Computed values

Experiment gives ZnSnO3 (R-3) a band gap of 3.7 eV (powder, optical absorption). We ran MVS on monoclinic ZnSnO3 [C2/m, monoclinic] and found that its calculated smallest direct gap is 2.540 eV.

We ran DFT (r2SCAN) on triclinic BaAg2SiS3Se [P1, triclinic] and found that its calculated smallest direct gap is 1.528 eV.

When NdInOSe2 [P4/nmm] (at 4.5 GPa) is calculated with hybrid DFT (HSE06) (remark: doubtful), the calculated band gap is 1.5 eV.

When monoclinic CuAgHgSnSe2Te2 [C2, monoclinic] (+0.8% equibiaxial strain in (010)) is calculated with DFT (LDA), the density of states within about 0.2 eV of the Fermi level is 0.108 states/eV per atom.

When monoclinic KRbIn2As2O [Cm, monoclinic] (+2.25% shear, axes [010] and [100]) is calculated with DFT-PBEsol (remark: without LO-TO splitting), the highest zone-center phonon frequency is 563 cm⁻¹.

When tetragonal ordered FeAl0.25Ga0.75Ge [I4mm, tetragonal] is calculated with DFT (LDA), the density of states within about 0.4 eV of the Fermi level is 0.607 states/eV per atom.

When monoclinic CaFeO2 [C2/m, monoclinic] is calculated with DFT-PBEsol, the net magnetic moment is 0.7 μB per atom.

We ran DFT (LDA) on CsNCO [R3m] and found that its volume is 24 Å³ per atom.

We ran PBEsol+U+SOC on Gd3Rb2TlS6 [C2/m] (remark: doubtful: it includes the strain energy of another functional's geometry) and found that its energy of mixing from GdTlS2 and GdRbS2 in the R-3m structure is -3.066 meV/atom.

When tetragonal Ca2CdNSb [P4/mmm, tetragonal] (using the Ca2ZnNSb cell parameters) is calculated with optB86b-vdW, the density of states within about 0.2 eV of the Fermi level is 0.058 states/eV per atom.

When monoclinic Tl2Pb2S3 [C2/m, monoclinic] (+1% equibiaxial strain in (001)) is calculated with vdW-DF-cx, the volume is 28 Å³ per atom.

We ran DFT (r2SCAN) on cubic SbRh3 [Pm-3m, cubic] (-2.4% equibiaxial strain in (001)) and found that its volume is 15 Å³ per atom.